Simulation summary

Rb2Cd2OSe2 [C2/m, no. 12], Vac_Cd⁰, 28-atom simulation cell, with respect to the elemental phases
functional: GGA-PBEsol
formation energy: 3.46 eV

K2CdSn [Cmcm, no. 63]
functional: PBE0-1/3
calculated widest gap near the Fermi level: 1.164 eV
calculated gap between filled and empty levels: 1.164 eV

CuAgV2O6 [Immm, no. 71]
functional: PET-MAD-S 1.6 (machine-learned potential)
elastic Debye temperature: 632.0 K

Hg2Zn4S2Te3Se [Cm]
functional: r²SCAN
remark: doubtful: it includes the strain energy of another functional's geometry
energy of mixing from HgZn2SSe2 and HgZn2STe2 in the P3m1 structure: 2.009 meV/atom

SrBe2N2 [I4/mcm, no. 140]
functional: SG4
volume: 11.7 Å³/atom
measured: volume = 11.93 Å³/atom (diffraction)

V12AlSn3 [Fm-3, no. 202]
functional: HISS
calculated band gap: 0.00 eV

YScCu2Ga2 [P-3m1]
functional: HSE
density of states within about 0.4 eV of the Fermi level: 0.364 states/eV per atom

Eu2NiCuAl4 [Pm, no. 6]
functional: GGA-PBEsol
volume: 18.9 Å³/atom

(10-10)-oriented Ba2BiI surface [R-3m, no. 166], 13.1 Å thick film
functional: GGA-PBEsol
work function: 3.09 eV

Ca6Sn2NF [Fm-3m, no. 225], Ca_i⁰, supercell size: 30 atoms
functional: r²SCAN+D3(BJ)-ATM
remark: doubtful: the moment doesn't fit the electron count, so bands are partly filled on this k-mesh
net spin moment of the cell: 1.556 μB
largest spin moment on one atom: 0.164 μB

MgHf2C [R-3m, no. 166]
functional: r²SCAN+SOC
density of states within about 0.4 eV of the Fermi level: 0.422 states/eV per atom

Ni5S8 [C2/m]
functional: r²SCAN
density of states within about 0.4 eV of the Fermi level: 0.579 states/eV per atom

Cu2Sb2S5, Ti_Sb in a sheet, 1-in-8 replacement
functional: N12
remark: doubtful: the cells may differ in a second way, such as a distortion that only some of them made, so their differences needn't come from the stated change
density of states within about 0.4 eV of the Fermi level: 0.535 states/eV per atom

ordered AgGe0.5Si0.5Te2 [Fmm2, no. 42]
functional: optPBE-vdW
density of states within about 0.4 eV of the Fermi level: 0.135 states/eV per atom

CsGeO6I [P312, no. 149], Li_i⁰, supercell size: 27 atoms
functional: LDA
net spin moment of the cell: 0.926 μB
largest spin moment on one atom: 0.130 μB

BaSrAgSbO6 [I-4, no. 82]
functional: LDA
remark: doubtful: the cell and its end members may not have kept one structure
energy of mixing from Ba2AgSbO6 and Sr2AgSbO6 in the I4/m structure: 3.634 meV/atom